At the SevenNet-0 (machine-learned potential) level, PdPt₃Ge₂Si₂ (Pm, No. 6) (remark: without LO-TO splitting) shows an ω_max(Γ) of 345 cm⁻¹.
As measured, GeZrO4 (I41/a) has a highest zone-centre phonon of 802 cm⁻¹ (powder, Raman spectroscopy). According to r2SCAN, GeZrO₄ (P4̄m2, No. 115) (remark: without LO-TO splitting) has an ω_max(Γ) of 713 cm⁻¹.
At the PBEsol level, HfTaN₂ (P6̄m2, No. 187) (+0.5% uniaxial strain along [0001]) (remark: without LO-TO splitting) shows an ω_max(Γ) of 656 cm⁻¹.
At the PET-MAD-S 1.6 (machine-learned potential) level, CdSb₂ (Pna2₁, No. 33) (remark: without LO-TO splitting) shows an ω_max(Γ) of 181 cm⁻¹.
At the PBEsol level, InAlSb2 (Pmn21) (+1.5% biaxial strain in the (100) plane) (remark: without LO-TO splitting) shows an ω_max(Γ) of 294 cm⁻¹.
At the PBEsol level, HgZnTe₂ (P4̄m2, No. 115) (-2.25% uniaxial strain along [110], other dimensions held) (remark: without LO-TO splitting) shows an ω_max(Γ) of 183 cm⁻¹.
At the PBEsol level, Sc2InAlN4 (R-3m) (+1% uniaxial strain along [0001]) (remark: without LO-TO splitting) shows an ω_max(Γ) of 668 cm⁻¹.
When GaSb (zinc blende, F-43m) is measured, the highest zone-centre phonon is 225.6 cm⁻¹ (Raman scattering). According to vdW-DF-cx, wurtzite GaSb (remark: without LO-TO splitting) has an ω_max(Γ) of 225 cm⁻¹.
At the PBE level, hexagonal Na₃Sb (P6₃/mmc, No. 194) (+0.8% biaxial strain in the (0001) plane) (remark: without LO-TO splitting) shows an ω_max(Γ) of 200 cm⁻¹.
As measured, BaTiO3 (P4mm) has a highest zone-centre phonon of 515 cm⁻¹ (single crystal, Raman). According to MACE-MPA-0 (machine-learned potential), cubic BaTiO₃ (Pm3̄m, No. 221) (remark: without LO-TO splitting) has an ω_max(Γ) of 444 cm⁻¹.
Experiment gives unstrained SrTiO3 (cubic perovskite, Pm-3m) a highest zone-centre phonon of 546.1 cm⁻¹ (single crystal, 300 K, FTIR reflectivity). At the r2SCAN+rVV10 level, cubic perovskite SrTiO₃ (-1% uniaxial strain along [110]) (remark: without LO-TO splitting) shows an ω_max(Γ) of 557 cm⁻¹.
According to r2SCAN, fluorite-type CoSi₂ (+0.5% uniaxial strain along [111]) (remark: without LO-TO splitting) has an ω_max(Γ) of 348 cm⁻¹.
At the PBE level, In₂GaAsSb₂ (P3m1, No. 156) (at 4.5 GPa) (remark: without LO-TO splitting) shows an ω_max(Γ) of 223 cm⁻¹.
Experiment gives unstrained ZrO2 (monoclinic, P21/c) a highest zone-centre phonon of 753 cm⁻¹ (powder, Raman spectroscopy). According to PBEsol, anatase-type ZrO2 (I41/amd) (+1% uniaxial strain along [001], other dimensions held) (remark: without LO-TO splitting) has an ω_max(Γ) of 610 cm⁻¹.
As measured, Mg2SiO4 (Fd-3m) has a highest zone-centre phonon of 834 cm⁻¹ (Raman). According to PBE, γ-Mg₂SiO₄ (remark: without LO-TO splitting) has an ω_max(Γ) of 794 cm⁻¹.
According to PBEsol, Pb₂TeS (R3̄m, No. 166) (+3% biaxial strain in the (0001) plane) (remark: without LO-TO splitting) has an ω_max(Γ) of 161 cm⁻¹.
According to EAM (force field), TiMo3 (Pm-3n) (remark: without LO-TO splitting) has an ω_max(Γ) of 331 cm⁻¹.
According to PET-OMat-S (machine-learned potential), GeSi7 (P-43m) (-1.5% biaxial strain in the (001) plane) (remark: without LO-TO splitting) has an ω_max(Γ) of 505 cm⁻¹.
At the LCBOP (force field) level, a sheet of C (+3% uniaxial strain along a shortest lattice vector, other dimensions held) (remark: without LO-TO splitting) shows an ω_max(Γ) of 1482 cm⁻¹.
According to GFN1-xTB (tight binding), SnSi₅C₆ (P3m1, No. 156) (remark: without LO-TO splitting) has an ω_max(Γ) of 881 cm⁻¹.
According to PET-OMAD-S (machine-learned potential), GeTaP₂Cl (Ima2, No. 46) (remark: without LO-TO splitting) has an ω_max(Γ) of 481 cm⁻¹.
At the PET-OMAD-S (machine-learned potential) level, In₂PAs (P4̄m2, No. 115) (+4.5% uniaxial strain along [001]) (remark: without LO-TO splitting) shows an ω_max(Γ) of 291 cm⁻¹.
At the LDA level, VB (Fm-3m) (remark: without LO-TO splitting) shows an ω_max(Γ) of 663 cm⁻¹.
At the PET-OMAD-S+D3(BJ) (machine-learned potential) level, LaCuOTe (P4/nmm, No. 129) (remark: doubtful: it relaxed to a cell whose proportions differ from the given one's by over 8%; without LO-TO splitting) shows an ω_max(Γ) of 363 cm⁻¹.